Crystal  Space group  Case  experiment  Functional  Remark  Volume [Å³ per atom]
orthorhombic GaAuSSe  I212121, no. 24  -  -  SevenNet-0 (machine-learned potential)  doubtful: it relaxed to a cell whose proportions differ from the given one's by over 8%  23.2
V3Zn  P4/mmm  -  -  r2SCAN+SOC  -  13.4
tetragonal Zr3S2  I4/mmm, no. 139  -  -  r2SCAN+rVV10  -  19.2
trigonal Ga6Se5S  P3m1, no. 156  at a pressure of 6 GPa  -  MACE-MPA-0+D3(BJ) (machine-learned potential)  -  21.1
cubic Ru2Si  Fm-3m, no. 225  -  -  rev-vdW-DF2  -  14.8
cubic SnCuAgTi  F-43m, no. 216  -  -  DFT (PBEsol)  -  16.4
tetragonal Ir2ZrHfAs2  P-4m2, no. 115  -  -  BEEF-vdW  -  19.5
tetragonal Pt2MgYSb2  P-4m2, no. 115  -  -  TM  -  22.0
LiIrS2  R-3m  -  -  DFT (PBEsol)  -  15.7
Ta2Nb3  Fmmm  -  -  HSEsol  -  17.6
monoclinic Ga2InZr6N3  C2/m, no. 12  -  -  HSE06 hybrid DFT  -  16.4
cubic InNi4Ge3  Im-3m, no. 229  -  -  r2SCAN meta-GGA  -  13.3
cubic YRa2SbO6  Fm-3m, no. 225  -  -  PET-MAD-S 1.6 (machine-learned potential)  -  15.8
orthorhombic Al5Nb3  Pmmm, no. 47  -  -  r2SCAN meta-GGA  -  16.2
Ca8Zn3Ag  P422  -  -  r2SCAN meta-GGA  -  31.0
tetragonal SnMg3S4  P4/mmm, no. 123  -  -  HISS  -  19.5
monoclinic La2Y2PSbBi2  P2/m, no. 10  (100) biaxial strain, ε = -2.4%  -  PET-MAD-S 1.6 (machine-learned potential)  -  30.7
monoclinic Al2Cu2SSe3  C2, no. 5  -  -  PET-OMAD-S+D3(BJ) (machine-learned potential)  -  19.8
monoclinic AuAgSr2O4  C2/m, no. 12  (100) biaxial strain, ε = +0.5%  -  r2SCAN meta-GGA  -  15.7
orthorhombic RuHf2N  Immm, no. 71  -  -  DFT-LDA  -  14.8
monoclinic SnH4 (stannane)  C2/c, no. 15  at a pressure of 1 GPa  -  r2SCAN+D3(BJ)-ATM  -  13.1
tetragonal GaIr2Mg  P4/mmm, no. 123  (100) biaxial strain, ε = +0.75%  -  PET-OMAD-S (machine-learned potential)  -  14.1
tetragonal Ga2GeSe  I-42d, no. 122  -  -  r2SCAN meta-GGA  -  23.8
cotunnite-type PbBr2  Pnma  -  volume 30.32 Å³/atom (diffraction)  PET-OMAD-S (machine-learned potential)  -  30.0
NiAs-type barium oxide  P63/mmc, no. 194  +2.4% strain applied along the [1-100] axis  -  SCAN  -  20.6
tetragonal Hf4ScN4  I4/m, no. 87  -  -  DFT (PBEsol)  -  12.7
orthorhombic AlWMo  Cmcm, no. 63  -  -  vdW-DF2  -  16.5
trigonal TiSn4S4Se6  P3m1, no. 156  at a pressure of 1 GPa  -  HSE06+D3(BJ)  -  22.2
tetragonal In2CdSiN4  I-42m, no. 121  at a pressure of 15 GPa  -  MACE-MPA-0 (machine-learned potential)  -  12.7
trigonal In3NAs2  P3m1, no. 156  (10-10) biaxial strain, ε = +1%  -  r2SCAN meta-GGA  -  24.1
triclinic HfSeS4  P-1, no. 2  -  -  r2SCAN+D3(BJ)+SOC  -  21.9
orthorhombic ZnTi2Ge3  Amm2, no. 38  (100) biaxial strain, ε = -1%  -  PET-OMAD-S (machine-learned potential)  -  15.1